{"formula": "TlPI4", "sg": "#65", "xc": "DFT (PBEsol)", "crystallographic density D_x [g/cm^3]": 5.335, "mean nearest-neighbor separation [Å]": 2.853, "unit-cell edge length a [Å]": 10.61, "b lattice parameter [Å]": 10.63, "c [Å]": 4.102, "mean bond length between the P site and its 6 nearest neighbours [Å]": 2.779}
{"formula": "Ag2Li2OI2", "sg": "#139", "xc": "DFT (PBEsol)", "crystallographic density D_x [g/cm^3]": 5.747, "mean nearest-neighbor separation [Å]": 2.291, "unit-cell edge length a [Å]": 4.523, "c [Å]": 14.11, "mean bond length between the Ag site and its 2 nearest neighbours [Å]": 2.261}
{"formula": "PtAu2", "sg": "#63", "xc": "DFT (PBE)", "crystallographic density D_x [g/cm^3]": 19.11, "mean nearest-neighbor separation [Å]": 2.856, "unit-cell edge length a [Å]": 4.129, "b lattice parameter [Å]": 12.10, "c [Å]": 4.098, "mean bond length between the Pt site and its 12 nearest neighbours [Å]": 2.885}
{"formula": "BiRuO3", "sg": "#160", "xc": "DFT (PBEsol)", "crystallographic density D_x [g/cm^3]": 9.473, "mean nearest-neighbor separation [Å]": 2.044, "unit-cell edge length a [Å]": 5.729, "c [Å]": 6.625, "mean bond length between the Ru site and its 6 nearest neighbours [Å]": 2.010}
{"formula": "cubic InN", "case": "-4.5% biaxial strain in the (001) plane", "xc": "DFT (PBE)", "crystallographic density D_x [g/cm^3]": 6.904, "mean nearest-neighbor separation [Å]": 2.164, "shortest N–neighbor distance in the first coordination shell [Å]": 2.164, "longest N bond length in the first coordination shell [Å]": 2.164, "strain along the (001) plane normal [%]": 5.409, "experiment": "unstrained InN (cubic, F-43m): density 6.97 g/cm³ (X-ray)"}
{"formula": "ordered Sc0.125Al0.875N", "sg": "#156", "xc": "DFT (PBEsol)", "crystallographic density D_x [g/cm^3]": 3.293, "mean nearest-neighbor separation [Å]": 1.909, "unit-cell edge length a [Å]": 3.153, "c [Å]": 20.25, "mean bond length between the Sc site and its 4 nearest neighbours [Å]": 2.030}
{"formula": "grattarolaite (Fe3PO7)", "xc": "DFT (PBEsol)", "remark": "not the ground state", "crystallographic density D_x [g/cm^3]": 3.984, "mean nearest-neighbor separation [Å]": 1.740, "unit-cell edge length a [Å]": 8.049, "c [Å]": 6.920, "mean bond length between the Fe site and its 5 nearest neighbours [Å]": 1.977, "experiment": "density 4.06 g/cm³ (single crystal, 298 K, X-ray diffraction), a = 7.999, c = 6.852 Å (rhombohedral, hexagonal setting, 100 K, synchrotron X-ray powder diffraction)"}
{"formula": "Cs2AuAlI6", "sg": "P4/mmm", "xc": "DFT (PBE)", "crystallographic density D_x [g/cm^3]": 5.093, "mean nearest-neighbor separation [Å]": 3.087, "unit-cell edge length a [Å]": 5.800, "c [Å]": 12.13, "mean bond length between the Au site and its 6 nearest neighbours [Å]": 3.049}
{"formula": "KIn2CAs", "sg": "P4mm", "xc": "r2SCAN meta-GGA", "crystallographic density D_x [g/cm^3]": 4.492, "mean nearest-neighbor separation [Å]": 2.524, "unit-cell edge length a [Å]": 4.337, "c [Å]": 6.988, "mean bond length between the As site and its 4 nearest neighbours [Å]": 2.783}
{"formula": "ordered In0.5Ga0.5N", "sg": "#156", "xc": "DFT (PBEsol)", "crystallographic density D_x [g/cm^3]": 6.576, "mean nearest-neighbor separation [Å]": 1.994, "unit-cell edge length a [Å]": 3.356, "c [Å]": 5.503, "mean first-shell distance ⟨R⟩ for the Ga site [Å]": 1.925}
{"formula": "ZrWSSe3", "sg": "#156", "xc": "PBE+D3(BJ)", "crystallographic density D_x [g/cm^3]": 7.088, "mean nearest-neighbor separation [Å]": 2.572, "unit-cell edge length a [Å]": 3.420, "c [Å]": 12.59, "mean bond length between the Zr site and its 6 nearest neighbours [Å]": 2.648}
{"formula": "pyrite-type ZnSe2", "xc": "DFT (PBEsol)", "crystallographic density D_x [g/cm^3]": 6.097, "mean nearest-neighbor separation [Å]": 2.460, "unit-cell edge length a [Å]": 6.243, "mean bond length between the Zn site and its 6 nearest neighbours [Å]": 2.621, "experiment": "a = 6.29 Å (pyrite, synthesized under high pressure)"}